DFT results

ordered Cd₀.₂Zn₀.₈O (I4̄, No. 82) by MACE-MPA-0 (machine-learned potential) -> incompressibility 118 GPa
AgPSr (P6₃/mmc, No. 194) by hybrid DFT (HSE06) -> volume per atom 23.4 Å³/atom [experiment: volume 23.09 Å³/atom (diffraction)]
chalcopyrite copper aluminum selenide, Sb_Al defect, on 1 of 8 sublattice sites by HSEsol -> calculated max. energy gap near EF 1.404 eV, calculated energy separation between the highest filled and lowest empty states 1.404 eV [experiment: undoped CuAlSe2 (I-42d): band gap 2.67 eV (295 K)]
Al₃Ge₂PdZr₃ (P31m, No. 157), Si_Ge defect, on 1 of 6 sublattice sites by PBEsol+DMFT -> maximum dynamically screened moment of a d shell in the paramagnetic state 0.000 Bohr magnetons, largest instantaneous d-shell moment m_inst 0.734 Bohr magnetons
NiPTi₂ (P2₁/m, No. 11) by MACE-MPA-0 (machine-learned potential) -> min. optical phonon freq. at Γ (imag. as negative) 110.2 cm⁻¹
Mo₂Se₈TiW (Imm2, No. 44) by GFN1-xTB (tight binding) -> mean density of states in a window of roughly ±0.4 eV centred on EF 0.402 states/eV per atom
ordered Cd₀.₈Zn₀.₂S (Imm2, No. 44) by hybrid DFT (HSE06) -> calculated lowest direct bandgap 2.262 eV
Mg₂Pb₃S₃Se₂ (R3m, No. 160), (112̄0) surface plane, film thickness 6.0 Å by HISS+SOC -> ionization potential 5.15 eV
Co2FeAl (Fm-3m), Sn substituting for Co, 1 in 16 by DFT (r2SCAN) -> cell length a 5.735 Å, doped-site bond distance d_avg, averaged over the 8 nearest neighbours 2.620 Å, ΔV_atom/V_atom 4.105 %
Sn₂Ta₅V (P4̄m2, No. 115) by OFR2 -> mean density of states in a window of roughly ±0.4 eV centred on EF 1.069 states/eV per atom
ScTe (scandium monotelluride) (P6₃/mmc, No. 194), Cl_Te defect (site 2 of 2), on 1 of 16 sublattice sites by r²SCAN+D3(BJ) -> ΔE_sub 0.54 eV
AlNaSe₂ (I4̄2d, No. 122), (110) surface plane, film thickness 9.4 Å by DFT (r2SCAN) -> ionization potential 5.79 eV